Calculations on Si3N in P6322 with MACE-MPA-0 (machine-learned potential) yield a volume of 12.4 Å³/atom. In the lab, BN (hexagonal (layered), P63/mmc) shows a smallest direct gap of 6.42 eV (film, 300 K, photocurrent excitation spectroscopy). Calculations on w-boron nitride (-2.4% strain applied along the [11-20] axis) with HSE yield a computed lowest direct band-gap energy E_dir of 9.805 eV. Experiment gives unstrained WS2 (2H, P63/mmc) a band gap of 1.35 eV. With GAM, we obtain for 2H-WS2 in P63/mmc (+1% uniaxial strain along [11-20]) a computed energy gap of 1.07 eV. Calculations on TiMoSi in P-62m with M11-L (remark: doubtful: the average over energy may be far from the value at the Fermi level itself, and can even change the other way) yield a N(E) within ~0.2 eV of EF of 0.841 states/eV per atom. Calculations on CuCd2As2O8 in P-1 with GGA-PBEsol yield a volume of 13.7 Å³/atom. With SevenNet-0+D3(BJ) (machine-learned potential), we obtain for ZnAlAsSe in R3m (remark: without LO-TO splitting) a highest phonon wavenumber at q = 0 (without LO–TO splitting) of 304 cm-1. With GGA-PBEsol, we obtain for CdAl4As4S in R3m ((10-10) in-plane biaxial strain of +1%, no out-of-plane cell relaxation) (remark: doubtful) a static relative permittivity of 11.6. With r²SCAN, we obtain for Ag2Au3Zn in P4/mmm (cell parameters taken from Ag2Pd3Zn) (remark: without LO-TO splitting) a highest phonon wavenumber at q = 0 (without LO–TO splitting) of 209 cm-1. Calculations on HfNbC2 in R3m (cell parameters taken from TiNbC2) with r²SCAN yield a mean nearest-neighbour distance of 2.195 angstrom and an average of the 6 shortest interatomic distances from the Hf site of 2.233 angstrom. With AM05, we obtain for InB3P2Sb2 in P-4m2 (remark: doubtful: it includes the strain energy of another functional's geometry) a ΔHf of 0.23 eV/atom. Calculations on Rb2LaYO4 in P2/m with CAM-B3LYP yield a θD from the mean sound velocity of 362.2 K. Calculations on InGa4PSb4 in I-4 (cell parameters taken from InAl4PSb4) with HSE yield a computed lowest direct band-gap energy E_dir of 0.799 eV. Calculations on SrAl2Te2Se2 in Pnc2 with LC-ωPBE yield a computed energy gap of 7.34 eV. Calculations on TiSi3C4 in P3m1 with GFN1-xTB (tight binding) (remark: without LO-TO splitting) yield a highest phonon wavenumber at q = 0 (without LO–TO splitting) of 790 cm-1. Calculations on Ba2SrMgAg2 in I4/mmm with HSE yield a ΔHf of -0.16 eV/atom. Calculations on PbCdSTe in R3m with HISS yield a computed energy gap of 1.42 eV. Calculations on CaRhGe3 in I4mm with BEEF-vdW yield a N(E) within ~0.2 eV of EF of 0.371 states/eV per atom. Calculations on Sc6SbAs3Se2 in C2 with r²SCAN (remark: without LO-TO splitting) yield a highest phonon wavenumber at q = 0 (without LO–TO splitting) of 267 cm-1. With GGA-PBEsol, we obtain for FeRh2In in P4/mmm (at 3 GPa) a lowest optical phonon frequency at Γ (imaginary shown as negative) of 139.1 cm-1. Calculations on LaPd2Si in R-3m with MS2 yield a volume of 19.8 Å³/atom. Calculations on Mg2BN2I in C2/c with r²SCAN yield a static relative permittivity of 8.6. With HSE, we obtain for Ti2Ni3Pd3 in C222 a N(E) within ~0.4 eV of EF of 0.426 states/eV per atom, a G_Hill of 80.42 GPa, an isotropic Young's modulus in the Voigt–Reuss–Hill (VRH) scheme of 212.3 GPa, a highest Gamma-point phonon wavenumber of the calculated cell of 256.5 cm-1, an energy relative to the composition-weighted average of TiPd3 and TiNi3 in their I4/mmm forms of 42.63 meV per atom and a Voigt-Reuss-Hill Poisson ratio ν_VRH of 0.320. Calculations on CoPd3Si8 in Cmmm with SOGGA yield a volume of 14.7 Å³/atom. With r²SCAN, we obtain for LaLuCu2O2Te2 in P4mm a ΔHf of -1.99 eV/atom.